[r²SCAN] rock-salt CsH (Fm-3m, cubic): cell volume per atom = 33 Å³/atom; vs experimental value: volume 32.40 Å³/atom (diffraction)
[GFN1-xTB (tight binding)] Sn2CSi9 (P3): cell volume per atom = 21 Å³/atom
[SevenNet-l3i5 (machine-learned potential)] triclinic KHInBP2O9 (P-1, triclinic): cell volume per atom = 13 Å³/atom
[Buckingham (force field)] columbite TiO2: cell volume per atom = 10 Å³/atom; vs experimental value: TiO2 (P42/mnm): volume 10.39 Å³/atom (diffraction)
[PET-OMat-S (machine-learned potential)] LiH (Fm-3m): cell volume per atom = 8 Å³/atom; vs experimental value: volume 8.16 Å³/atom (diffraction)
[MACE-MPA-0 (machine-learned potential)] Al2In2Sb3As (Cmm2): cell volume per atom = 31 Å³/atom
[PBEsol] tetragonal InBN2 (P-4m2, tetragonal): cell volume per atom = 10 Å³/atom
[EAM (force field)] tetragonal Ta2W2Mo (I4mm, tetragonal): cell volume per atom = 17 Å³/atom
[r²SCAN+D3(BJ)] trigonal MgZn2O3 (P3m1, trigonal): cell volume per atom = 12 Å³/atom
[PBEsol] TlInS2-II: cell volume per atom = 23 Å³/atom; vs experimental value: volume 23.39 Å³/atom (diffraction)
[PBEsol] orthorhombic CsRbO2 (Pmmn, orthorhombic): cell volume per atom = 24 Å³/atom
[LDA] B1 HfC: cell volume per atom = 12 Å³/atom